DFT results

- WLuO4 (P2/c, #13), ε_biax = +1.6% in the (010) plane: DFT-r2SCAN lattice constant a 5.130 Å, lattice constant b 5.397 Å, lattice constant c 5.224 Å, density 9.802 g/cm³, mean distance to the nearest neighbour 1.963 Å, shortest distance from Lu to its first shell of neighbours 2.247 Å
- PdNb3 (Pm-3n, #223): DFT-r2SCAN lattice constant a 5.175 Å, density 9.231 g/cm³, mean distance to the nearest neighbour 2.664 Å
- Al5CuMo2 (P4/mmm, #123): DFT-r2SCAN lattice constant a 3.757 Å, lattice constant c 8.217 Å, density 5.590 g/cm³, mean distance to the nearest neighbour 2.656 Å
- Ti2Ge (P-62m, #189): DFT-r2SCAN lattice constant a 6.928 Å, lattice constant c 3.518 Å, density 5.736 g/cm³, mean distance to the nearest neighbour 2.611 Å, shortest distance from Ti to another atom 2.511 Å
- In2Ir (Fm-3m, #225): DFT-r2SCAN lattice constant a 6.352 Å, density 10.94 g/cm³, mean distance to the nearest neighbour 2.750 Å
- zirconium disulfide (R-3m, #166), ε_biax = -0.5% in the (0001) plane: r2SCAN+D3(BJ) lattice constant a 3.656 Å, lattice constant c 53.09 Å, density 3.779 g/cm³, mean distance to the nearest neighbour 2.559 Å, shortest distance from S to its first shell of neighbours 2.559 Å, longest distance from S to its first shell of neighbours 2.559 Å [lab value: unstrained ZrS2 (hexagonal, P-3m1): density 3.82 g/cm³ (298 K)]
- Hf4ZnN2S (P-6m2): DFT-r2SCAN lattice constant a 3.271 Å, lattice constant c 12.84 Å, density 11.71 g/cm³, mean distance to the nearest neighbour 2.367 Å
- rhenium nitride tetrachloride (I4, #79): r2SCAN+rVV10 lattice constant a 8.217 Å, lattice constant c 4.004 Å, density 4.202 g/cm³, mean distance to the nearest neighbour 2.082 Å, shortest distance from Re to its first shell of neighbours 1.665 Å, longest distance from Re to its first shell of neighbours 1.665 Å [lab value: a = 8.267, c = 4.051 Å (crystal structure determination)]
- aluminum diboride (P6/mmm, #191), uniaxial strain ∥ [0001]: -1%: DFT-r2SCAN lattice constant a 2.993 Å, lattice constant c 3.229 Å, density 3.222 g/cm³, mean distance to the nearest neighbour 1.940 Å, shortest distance from B to its first shell of neighbours 1.728 Å, longest distance from B to its first shell of neighbours 1.728 Å [lab value: unstrained AlB2 (AlB2 type, P6/mmm): a = 3.009, c = 3.262 Å; unstrained AlB2 (P6/mmm): density 3.19 g/cm³ (298 K)]
- B2NP (P-4m2, #115), ε_biax = +2.4% in the (001) plane: DFT-PBEsol lattice constant a 2.955 Å, lattice constant c 4.087 Å, density 3.098 g/cm³, mean distance to the nearest neighbour 1.753 Å, shortest distance from N to its first shell of neighbours 1.703 Å, longest distance from N to its first shell of neighbours 1.703 Å
- NiMnO2 (Cmmm, #65): DFT-PBEsol lattice constant a 6.021 Å, lattice constant b 8.338 Å, lattice constant c 2.995 Å, density 6.434 g/cm³, mean distance to the nearest neighbour 2.052 Å, shortest distance from Ni to its first shell of neighbours 2.017 Å
- SiSn (Pmma, #51): DFT-r2SCAN lattice constant a 4.179 Å, lattice constant b 4.255 Å, lattice constant c 6.061 Å, density 4.523 g/cm³, mean distance to the nearest neighbour 2.521 Å
- Y5B (C2/m): DFT-PBEsol lattice constant a 6.166 Å, lattice constant b 3.534 Å, lattice constant c 15.18 Å, density 4.614 g/cm³, mean distance to the nearest neighbour 3.036 Å, mean distance from B to its 6 nearest neighbours 2.579 Å
- SnGeSi4 (P3m1, #156), uniaxial strain ∥ [0001]: -1.6%: DFT-r2SCAN lattice constant a 4.012 Å, lattice constant c 19.41 Å, density 3.727 g/cm³, mean distance to the nearest neighbour 2.396 Å, shortest distance from Si to its first shell of neighbours 2.325 Å, longest distance from Si to its first shell of neighbours 2.572 Å
- PbMg2SiAs4 (I-4, #82): DFT-r2SCAN lattice constant a 6.018 Å, lattice constant c 11.58 Å, density 4.623 g/cm³, mean distance to the nearest neighbour 2.469 Å
- Zr3S2Se4 (R3), at 1 GPa: r2SCAN+D3(BJ) lattice constant a 6.457 Å, lattice constant c 17.89 Å, density 5.042 g/cm³, mean distance to the nearest neighbour 2.610 Å, shortest distance from Zr to its first shell of neighbours 2.554 Å, longest distance from Zr to its first shell of neighbours 2.689 Å
- Sn2InNi3 (P6/mmm, #191): DFT-r2SCAN lattice constant a 5.277 Å, lattice constant c 4.230 Å, density 8.601 g/cm³, mean distance to the nearest neighbour 2.612 Å, shortest distance from Sn to its first shell of neighbours 2.606 Å, longest distance from Sn to its first shell of neighbours 2.606 Å
- La2RbCsO4 (P-6m2, #187): DFT-r2SCAN lattice constant a 3.751 Å, lattice constant c 13.43 Å, density 5.685 g/cm³, mean distance to the nearest neighbour 2.619 Å, shortest distance from Rb to its first shell of neighbours 3.001 Å, longest distance from Rb to its first shell of neighbours 3.001 Å
- TiAsSe (C2/m, #12): DFT-r2SCAN lattice constant a 6.168 Å, lattice constant b 12.19 Å, lattice constant c 3.492 Å, density 6.190 g/cm³, mean distance to the nearest neighbour 2.561 Å, mean distance from Se to its 4 nearest neighbours 2.669 Å
- Ti4NbCo5 (P4/mmm): DFT-r2SCAN lattice constant a 3.006 Å, lattice constant c 15.05 Å, density 7.071 g/cm³, mean distance to the nearest neighbour 2.587 Å, shortest distance from Co to its first shell of neighbours 2.562 Å, longest distance from Co to its first shell of neighbours 3.006 Å
- Ba2SH2 (P-3m1, #164), under 8 GPa pressure: DFT-r2SCAN lattice constant a 4.260 Å, lattice constant c 6.996 Å, density 4.663 g/cm³, mean distance to the nearest neighbour 2.656 Å, mean distance from the S site to its 6 nearest neighbours 3.050 Å
- TlPbRbBr6 (P312, #149), ε_biax = -0.75% in the (11-20) plane: DFT-r2SCAN lattice constant a 7.552 Å, lattice constant c 7.270 Å, density 4.480 g/cm³, mean distance to the nearest neighbour 2.881 Å, shortest distance from Tl to its first shell of neighbours 2.777 Å, longest distance from Tl to its first shell of neighbours 2.782 Å
- Ir2Si (Fm-3m, #225): DFT-r2SCAN lattice constant a 5.620 Å, density 15.44 g/cm³, mean distance to the nearest neighbour 2.433 Å [lab value: Ir2Si (Pnma): density 17.066 g/cm³ (X-ray)]
- N2SeS2O2 (C2/c, #15), under 2 GPa pressure: r2SCAN+D3(BJ) lattice constant a 15.90 Å, lattice constant b 4.306 Å, lattice constant c 6.560 Å, density 3.041 g/cm³, mean distance to the nearest neighbour 1.536 Å, shortest distance from Se to its first shell of neighbours 1.809 Å